DFT results

At the DFT-r2SCAN level, ZrTiMoPt in F-43m shows a volume per atom of 16.8 Å^3/atom.

At the DFT-r2SCAN level, rhombohedral Na4Sc3CrSe8 in R-3m, No. 166 shows a volume per atom of 22.4 Å^3/atom.

According to r2SCAN+rVV10, monoclinic Cs2CaHg2Se4 in C2/m, No. 12 has a volume per atom of 31.5 Å^3/atom.

According to r2SCAN+rVV10, monoclinic Ca4GeI5 in C2/m, No. 12 has a volume per atom of 36.2 Å^3/atom.

At the DFT-r2SCAN level, monoclinic Mg2Rh3In5 in C2/c, No. 15 shows a volume per atom of 19.7 Å^3/atom.

According to DFT-r2SCAN, tetragonal indium antimonate (InSbO4) in I4_1md, No. 109 has a volume per atom of 12.3 Å^3/atom.

At the r2SCAN+rVV10 level, monoclinic K3GaS3 in P2_1/c, No. 14 shows a volume per atom of 27.1 Å^3/atom.

According to DFT-r2SCAN, cubic MgIrZn2 in Fm-3m, No. 225 has a volume per atom of 14.4 Å^3/atom.

At the r2SCAN+rVV10 level, Ba8RhP3I4 in R-3m shows a volume per atom of 39.1 Å^3/atom.

At the DFT-r2SCAN level, rhombohedral HfNbCN in R3m, No. 160 shows a volume per atom of 11.5 Å^3/atom.

At the r2SCAN+rVV10 level, monoclinic C20H16N2 in P2_1, No. 4 shows a volume per atom of 9.5 Å^3/atom.

At the r2SCAN+rVV10 level, monoclinic FeNbTe5 in P2_1/m, No. 11 shows a volume per atom of 27.2 Å^3/atom.

At the DFT-r2SCAN level, monoclinic CoPd6Pt in C2/m, No. 12 shows a volume per atom of 14.6 Å^3/atom.

At the r2SCAN+U+rVV10 level, PbCuMn2Cl8 in Cmmm shows a volume per atom of 24.3 Å^3/atom.

According to r2SCAN+rVV10, trigonal RbKNpBr6 in P-31c, No. 163 has a volume per atom of 40.0 Å^3/atom.

According to DFT-r2SCAN, monoclinic Ca2Pt2ZnIn3 in Cm, No. 8 has a volume per atom of 21.8 Å^3/atom.

At the DFT-r2SCAN level, La2Zn2Sn in Cmmm shows a volume per atom of 25.7 Å^3/atom.

At the DFT-r2SCAN level, monoclinic Rb2BiSbO4 in C2, No. 5 shows a volume per atom of 21.2 Å^3/atom.

According to r2SCAN+rVV10, Y(HSeO3)(SeO3)·2H2O in P212121 has a volume per atom of 11.2 Å^3/atom. In experiments on it, the volume is 11.44 Å³/atom (120 K, diffraction).

At the r2SCAN+rVV10 level, CaAgBr4 in P21/c shows a volume per atom of 29.7 Å^3/atom.

At the r2SCAN+U level, Na2CaVCl6 in R3 shows a volume per atom of 24.2 Å^3/atom.

At the DFT-r2SCAN level, orthorhombic NiIr2 in Pnma, No. 62 shows a volume per atom of 13.2 Å^3/atom.

According to r2SCAN+rVV10, monoclinic SrSn2Bi2 in P2_1/m, No. 11 has a volume per atom of 31.5 Å^3/atom.

According to DFT-r2SCAN, monoclinic TaNiP in P2_1/m, No. 11 has a volume per atom of 12.8 Å^3/atom.

At the r2SCAN+U level, triclinic ZnNi7Fe16O32 in P1, No. 1 shows a volume per atom of 10.5 Å^3/atom.

According to DFT-r2SCAN, monoclinic Ca2Pd2Cu in C2/c, No. 15 has a volume per atom of 20.5 Å^3/atom.

At the DFT-r2SCAN level, hexagonal BaRu2In9 in P6/mmm, No. 191 shows a volume per atom of 24.6 Å^3/atom.

At the DFT-r2SCAN level, tetragonal Ti3MoGa2 in P4/mmm, No. 123 shows a volume per atom of 15.7 Å^3/atom.

According to DFT-r2SCAN, hexagonal BaNb10SiO19 in P6_3, No. 173 has a volume per atom of 12.2 Å^3/atom.

According to DFT-r2SCAN, tetragonal Ca2Cu4GaGe3 in P-4m2, No. 115 has a volume per atom of 17.1 Å^3/atom.

At the r2SCAN+U level, monoclinic RaSrCrAmO6 in C2/c, No. 15 shows a volume per atom of 14.0 Å^3/atom.

At the DFT-r2SCAN level, orthorhombic HfZn2Ge2 in Cmcm, No. 63 shows a volume per atom of 16.3 Å^3/atom.